We ran DFT (LDA) on ZrGeO₄ (space group P4̄m2, no. 115) (remark: without LO-TO splitting) and found that its maximum zone-center phonon frequency (no LO-TO splitting) is 721 1/cm. Measurements on ZrGeO4 (I41/a) find a highest zone-centre phonon of 802 cm⁻¹ (powder, Raman spectroscopy).